Simulation summary

SnGe in No. 119, external pressure of 2 GPa by DFT-LDA → computed bandgap energy 0.00 eV
MgCuZn2O4 in No. 6 by RPBE → computed bandgap energy 0.00 eV
Ag2AlBZrO6 in No. 160, with the lattice vectors of K2AlBZrO6 by PBE0@PBE → computed bandgap energy 3.18 eV
Ni2In-type BaH2 by PBE0@PBE → computed bandgap energy 3.32 eV
ZnNi2O4 in Fd-3m, no spin by TPSS → computed bandgap energy 0.00 eV
TaNbO5 in P21/m by PBE0@PBE → computed bandgap energy 4.73 eV
Mg2Cd3Te5 in R3m, +2% uniaxial strain along [0001] by revTPSS → computed bandgap energy 1.31 eV; vs expt.: Cd0.6Mg0.4Te (alloy, F-43m): band gap = 2.35 eV (film, 5 K)
Li2P3 in No. 12, external pressure of 3 GPa by hybrid DFT (HSE06) (remark: doubtful: the step to a band edge, which was taken from another method's bands, may not hold here) → computed bandgap energy 1.46 eV
PbSiP2 in R3m, +1.6% biaxial strain in the (0001) plane, other dimensions held by r2SCAN+rVV10 → computed bandgap energy 0.58 eV
Y2AlGaO6 in No. 146 by DFT (PBEsol) → computed bandgap energy 3.52 eV
PtPdCo2Si4 in No. 6 by LAK → computed bandgap energy 0.00 eV
TaNbC2 in No. 187 by DFT (PBEsol) → computed bandgap energy 0.00 eV
Nb2WMoS8 in No. 156, (0001)-plane biaxial strain: +3% by GFN1-xTB (tight binding) (remark: doubtful: it relaxed to a cell whose proportions differ from the given one's by over 8%) → computed bandgap energy 0.00 eV
HfCl4 in P2/c, +2% uniaxial strain along [100], other dimensions held by HSE06@PBE → computed bandgap energy 5.48 eV
YAlO3 in No. 156 by hybrid DFT (HSE06) → computed bandgap energy 4.38 eV
Mg4ZrSnO8 in P2/m by HSE06@PBE → computed bandgap energy 5.32 eV
ScPb2AsO6 in Imm2 by RPBE → computed bandgap energy 2.58 eV
Al2PSb in No. 115, applied [110]–[001] shear of +1.2% by HSE06@PBE → computed bandgap energy 1.22 eV
SiO2 in P6322 by DFT (PBE) → computed bandgap energy 5.45 eV; vs expt.: SiO2 (phase not stated): band gap = 9.0 eV (indirect)
Ba2AsTaO6 in P4/mmm by DFT (PBE) → computed bandgap energy 0.00 eV
In4Te3S in Cmmm, +1.6% biaxial strain in the (001) plane by HSE06@PBE → computed bandgap energy 0.61 eV
Hf3N2 in No. 160 by DFT (r2SCAN) → computed bandgap energy 0.00 eV
AgGaSSe in No. 5, C2-type ordering by hybrid DFT (HSE06) → computed bandgap energy 1.57 eV; vs expt.: AgGaSSe (alloy, I-42d): band gap = 2.33 eV (nanostructure, UV-vis absorption edge extrapolation)
AlB2N2P in Cm, +1% biaxial strain in the (001) plane, other dimensions held by PBE+D3 → computed bandgap energy 0.37 eV